As measured, Li2BeF4 (R-3) has a formation enthalpy of -2273.6 kJ/mol (phenacite type, 298.15 K, derived from calorimetric enthalpies of mixing).
Task: estimate the HSE06 result for Li2BeF4 (space group R-3).
Answer: formation energy per atom -3.3 eV per atom

Task: estimate the revPBE result for SrMn2As2 (space group P-3m1).
Answer: formation energy per atom -0.6 eV per atom

When YSb (Fm-3m) is measured, the formation enthalpy is -50 kcal/mol (NaCl type).
Task: estimate the vdW-DF2 result for rock-salt YSb.
Answer: formation energy per atom -1.1 eV per atom

In the lab, SrMoO4 (I41/a) shows a formation enthalpy of -1549 kJ/mol (298 K, Kubaschewski's thermochemical tables).
Task: estimate the revPBE result for scheelite-type SrMoO4.
Answer: formation energy per atom -2.5 eV per atom

Q: What does PBE+D3 give for hexagonal Mn3Ge (space group P63/mmc)?
A: The formation energy per atom is -0.2 eV per atom.

When Co2TiGa (Fm-3m) is measured, the formation enthalpy is -217 kJ/mol (give or take 0.027, at 298 K, by direct synthesis calorimetry).
Task: estimate the PBE0 result for full-Heusler Co2TiGa.
Answer: formation energy per atom -0.6 eV per atom

In the lab, ZnWO4 (P2/c) shows a formation enthalpy of -1273.8 kJ/mol (monoclinic, 298 K).
Q: What does BLYP give for monoclinic ZnWO4?
A: The formation energy per atom is -2.1 eV per atom.

In the lab, ZrS2 (P-3m1) shows a formation enthalpy of -577.4 kJ/mol, or -1.995 eV/atom (hexagonal, 298 K).
Task: estimate the LDA result for 1T-ZrS2.
Answer: formation energy per atom -1.6 eV per atom

Task: estimate the revTPSS result for Cs3Bi2Br9 (space group P-3m1).
Answer: formation energy per atom -1.3 eV per atom

In experiments on GeO2 (P42/mnm), the formation enthalpy is -2.004 eV/atom (298.15 K).
Q: What does r²SCAN+rVV10 give for tetragonal GeO2?
A: The formation energy per atom is -1.9 eV per atom.

Q: What does rVV10 give for Ba2V4Te3O18 (space group C2/c)?
A: The formation energy per atom is -2.3 eV per atom.

Experimentally, YSi (Cmcm) has a formation enthalpy of -135 kJ/mol (298 K).
Task: estimate the r2SCAN result for CrB-type YSi (space group Cmcm).
Answer: formation energy per atom -0.9 eV per atom

As measured, La2O2S (P-3m1) has a formation enthalpy of -1724 kJ/mol, or -3.573 eV/atom (powder, average of compiled experimental values).
Task: estimate the PBEsol result for hexagonal La2O2S (space group P-3m1).
Answer: formation energy per atom -3.2 eV per atom

In the lab, Sc2O3 (Ia-3) shows a formation enthalpy of -455.4 kcal/mol (298 K).
Task: estimate the r²SCANh result for cubic Sc2O3.
Answer: formation energy per atom -3.9 eV per atom

When UN (Fm-3m) is measured, the formation enthalpy is -294.6 kJ/mol (298 K).
Task: estimate the RPBE result for rock-salt UN.
Answer: formation energy per atom -1.2 eV per atom

In the lab, PtAl (P213) shows a formation enthalpy of -47.95 kcal/mol (298 K).
Q: What does r²SCAN+rVV10 give for B20 PtAl (space group P2_13)?
A: The formation energy per atom is -1.1 eV per atom.